DFT results

compound  symmetry  theory  remark  result  lab value
Ni5PTe2  I4/mmm  r²SCAN  doubtful: it includes the strain energy of another functional's geometry  formation energy from the elements -0.26 eV per atom  -
orthorhombic TaPd2  No. 71  r²SCAN  -  volume 15.5 Å³/atom  volume 15.36 Å³/atom (diffraction)